[BLYP] barium monoxide (F-43m): mean atomic volume = 27.6 Å³ per atom
[r²SCAN+rVV10] Ag2PtCuAl2 (C2) (remark: doubtful: the cells may differ in a second way, such as a distortion that only some of them made, so their differences needn't come from the stated change): mean atomic volume = 15.2 Å³ per atom
[r²SCAN] La2Rh3Ge (R-3m), biaxial ε_∥ = -3%, (0001) plane: mean atomic volume = 18.3 Å³ per atom
[EAM (force field)] TiTaMo6 (Amm2): mean atomic volume = 16.1 Å³ per atom
[r²SCAN] Pb3Hg2ZnS6 (P3m1): mean atomic volume = 28.9 Å³ per atom
[r²SCAN+D3(BJ)] Ti2NbSe6 (R-3): mean atomic volume = 21.8 Å³ per atom
[r²SCAN] InGaAs2O8 (P-1): mean atomic volume = 10.1 Å³ per atom
[HSE06] Al3BAs4 (R3m): mean atomic volume = 20.6 Å³ per atom
[MACE-MPA-0 (machine-learned potential)] ZrSeH2 (R3m): mean atomic volume = 12.4 Å³ per atom
[PET-MAD-S 1.6 (machine-learned potential)] Ga4AlN3Sb2 (R3m): mean atomic volume = 16.9 Å³ per atom
[GGA-PBEsol] FeCu2Sn4 (I4/mmm): mean atomic volume = 18.4 Å³ per atom
[MACE-MPA-0 (machine-learned potential)] Ba2ZrTiO6 (Fm-3m), under uniaxial strain of -0.75% in the [111] direction: mean atomic volume = 14.2 Å³ per atom
[EAM (force field)] Ni2Pt (P-3m1): mean atomic volume = 12.0 Å³ per atom
[GGA-PBEsol] RuNi3Si2 (P4mm): mean atomic volume = 11.5 Å³ per atom
[GGA-PBEsol] barium fluorosilicate (R-3m): mean atomic volume = 12.9 Å³ per atom [expt.: volume 13.08 Å³/atom (diffraction)]
[PET-OMat-S (machine-learned potential)] LaYInAl (Imm2): mean atomic volume = 27.2 Å³ per atom